Formula & Symmetry & Theory & Remark & Result & experimental value \\
\hline
Sn$_7$RuW$_8$O$_{32}$ & C2 & HSE06 & - & calculated band gap 2.0 eV & - \\
Ni(C$_2$H$_3$N)$_2$Br$_2$·4H$_2$O & P2$_1$/c & HSE06 & - & calculated band gap 5.5 eV & - \\
K$_2$MgF$_4$ & I4/mmm & r2SCAN & - & volumetric mass density 2.88 g/cm³; energy above the lowest-energy combination of other phases -3 meV per atom; cohesive energy (E$_{coh}$) 4.39 eV/atom & density = 2.88 g/cm³ (pycnometry) \\
AgCd$_2$GaS$_4$ & Pmn2$_1$ & HISS & - & calculated bandgap energy E$_g$ from HISS 2.72 eV; calculated smallest vertical gap relative to the band gap E$_g$, both from HISS 0.00 eV & band gap = 2.28 eV (single crystal, 297 K, optical absorption edge) \\
Ti6ZnSb & Pm-3 & r2SCAN & the magnetic order is undecided & maximum local magnetic moment 0.73 μ_B; net magnetization 0.10 T; abs((N_↑ − N_↓)/(N_↑ + N_↓)) at E$_F$ 9 %; energy by which FM order is favored over the best competing order -8 meV per magnetic atom & - \\
La$_3$Ag$_3$Sb$_4$ & I$\bar{4}$3d & r2SCAN & - & total magnetic moment per atom 0.0 μB/atom & - \\
(103)-oriented Nd$_2$PtO$_4$ surface & I4/mmm & r2SCAN & - & work function φ 5.1 eV & - \\
(100)-oriented RhTe$_2$ surface & Pa$\bar{3}$ & RPBE & on (100), next to Rh and Te & RPBE energy barrier for dissociative chemisorption of O$_2$(g) 0.73 eV; dissociation barrier of adsorbed O$_2$ (RPBE) 0.85 eV; RPBE transition-state energy for O$_2$ dissociation 0.73 eV; E$_{ads}$(dissociated O$_2$, adjacent fragments, RPBE) -0.68 eV & - \\